AlVMoO7 (Pnma): calculated and measured properties

Volume: calculated: r2SCAN+U 14.04 Å³/atom; r2SCAN meta-GGA 14.03 Å³/atom | expt.: 13.99 Å³/atom (293 K, diffraction); 13.97 Å³/atom (293 K, diffraction)